trigonal Zn3CdMg2Te6 (P3m1) | DFT (PBEsol) | elastic constant C13: 27.80 GPa | elastic constant C33: 78.35 GPa | elastic constant C44: 12.95 GPa | Poisson's ratio (Hill average): 0.331 | longitudinal speed of sound in a polycrystal: 3.572 km/s | transverse speed of sound in a polycrystal: 1.794 km/s
primitive-mixed CuAu SnZnCu2S4, -2.4% biaxial strain in the (001) plane | DFT (PBEsol) (remark: without LO-TO splitting) | highest zone-center phonon: 333 cm⁻¹; vs measured: unstrained SnZnCu2S4 (I-4): highest zone-centre phonon = 352 cm⁻¹ (single crystal, polarised Raman scattering)
stannite SnHgCu2Se4 (I-42m), +4.5% shear strain between [001] and [110] | r2SCAN meta-GGA | mean distance to the nearest neighbour: 2.468 Å | shortest distance from Se to its first shell of neighbours: 2.413 Å | longest distance from Se to its first shell of neighbours: 2.696 Å
orthorhombic Ti2BiNaO6 (Imm2) | r2SCAN meta-GGA | density: 6.092 g/cm³ | lattice constant a: 5.508 Å | lattice constant b: 7.552 Å | lattice constant c: 5.553 Å | mean distance from the Ti site to its 6 nearest neighbours: 1.971 Å; vs measured: Na0.5Bi0.5TiO3 (alloy, rhombohedral perovskite, R3c): density = 6.01 g/cm³ (ceramic, X-ray density, powder XRD Rietveld)
Ta4SiC (P2/m) | HISS | density of states within about 0.4 eV of the Fermi level: 0.282 states/eV per atom | highest zone-centre vibration of the computed cell: 627.7 cm⁻¹
arsenopyrite (FeAsS) | PET-OMAD-S (machine-learned potential) | volume: 13.9 Å³ per atom; vs measured: volume = 14.62 Å³/atom (diffraction)
rhombohedral RuY2Te (R-3m) | r2SCAN meta-GGA | formation energy: -0.77 eV per atom
ZnLaLuSiO6 (R3) | BEEF-vdW (remark: without LO-TO splitting) | highest zone-center phonon: 701 cm⁻¹